Crystal; Symmetry; System; Method; Remark; Result; measured
Cu1 In1 Mg2 S4; I-42m; -; LDA; -; volume per atom 21 A^3/atom; -
Cu2 In2 Mg1 Se5; Cm; -; HSE06; -; theoretical smallest direct gap 0.900 eV; -
Ca2VAsO7; Cm; +1% uniaxial strain along [100]; r²SCAN; without LO-TO splitting; highest Γ-point phonon frequency 931 cm-1; -
ZnSiN2; I-42d; -; PBEsol; -; "C13 167.9 GPa; C33 302.7 GPa; C44 171.8 GPa; ν_VRH 0.261; longitudinal sound velocity v_l (polycrystalline) 8.685 km s⁻¹; polycrystalline transverse sound velocity 4.942 km s⁻¹"; -
Al1 Na1 Si1; P-6m2; -; HSE06; doubtful: it includes the strain energy of another functional's geometry; formation energy from the elements 0.0 eV per atom; -
Bi1 In2 La1 S2 Te2; P2/m; -; PET-OMat-S (machine-learned potential); -; "Voigt–Reuss–Hill shear modulus 15.79 GPa; Hill-averaged Young's modulus 40.51 GPa; highest Gamma-point phonon wavenumber of the calculated cell 209.5 cm-1; ν_VRH 0.282; longitudinal sound velocity v_l (polycrystalline) 3.038 km s⁻¹; polycrystalline transverse sound velocity 1.673 km s⁻¹"; -
Br4 Cs1 Ge1 Rb1; I4mm; -; r²SCAN; -; formation energy from the elements -1.5 eV per atom; -
Mg3 O4 Zn1; R-3m; -; HSE06+BSE; -; "binding energy E_bind of the lowest momentum-direct exciton 0.577 eV; index of refraction at 589 nm (excitons included) 1.899"; -
Al2 Si4 Ta3; C2; lattice fixed to that of Mo3Al2Si4; HSE06; -; theoretical bandgap energy 0.0 eV; -
w-BN; P63mc; +1.2% uniaxial strain along [1-100]; PBEsol; -; volume per atom 6 A^3/atom; unstrained BN (F-43m): volume = 5.91 Å³/atom (diffraction)
As2 K3 Na6 P1; Immm; -; r²SCAN; -; volume per atom 24 A^3/atom; -
nickel monoaluminide; Amm2; lattice fixed to that of AgAl; LDA; -; DOS within ~0.2 eV of E_F 0.575 states/eV per atom; -
Al1 As1 Ga1 Sb1; P3m1; -1.2% (0001) biaxial strain; PET-OMat-S (machine-learned potential); -; volume per atom 26 A^3/atom; -
Cd1 Hg3 Se3 Te1; R3m; -; HSE12+SOC; doubtful: the gap is so narrow that the bands may be inverted; CBM effective mass 0.03 m_0; -
In4NP3; R3m; +1% biaxial strain in the (0001) plane; PET-OMAD-S (machine-learned potential); -; minimum optical phonon frequency ω_min at the Γ point (imaginary modes negative) 41.94 cm-1; -
Pb6CdSe7; I4/mmm; -; r²SCAN; without LO-TO splitting; highest Γ-point phonon frequency 181 cm-1; -
RbKO6; C2/m; -; HSE03; -; theoretical bandgap energy 0.0 eV; -
Ti2FeIr2PdAl2; P-4m2; +2% biaxial strain in the (001) plane, other dimensions held; AM05; -; "DOS within ~0.2 eV of E_F 0.540 states/eV per atom; near-E_F spin polarization 38.44 %; largest single-site spin moment (m_max) 0.877 μB"; -
B2 Co1 Mo2; Immm; -; r²SCAN; -; DOS within ~0.2 eV of E_F 0.520 states/eV per atom; -
Au9 Nb2 V1; P-3m1; -; PET-OMat-S (machine-learned potential); -; θ_D from the mean sound velocity 146.2 K; -
Ge5 S1 Se3 Te1; R3m; -; r²SCAN; -; volume per atom 24 A^3/atom; -
BaHfN2; P4/nmm; -; HSE06; -; theoretical smallest direct gap 2.358 eV; smallest direct gap = 2.18 eV (298 K, diffuse reflectance)
Ca1 Fe2 Si2; I4/mmm; uniaxially strained by +2% along [100], zero transverse strain; PBEsol; -; "DOS within ~0.2 eV of E_F 0.862 states/eV per atom; near-E_F spin polarization -42.78 %; largest single-site spin moment (m_max) 0.683 μB; elastic strain energy 4.085 meV per atom; σ (uniaxial, tension positive) 4.140 GPa"; -
In1 Pd1 Y1; P-62m; -; PET-MAD-S 1.6 (machine-learned potential); without LO-TO splitting; highest Γ-point phonon frequency 164 cm-1; -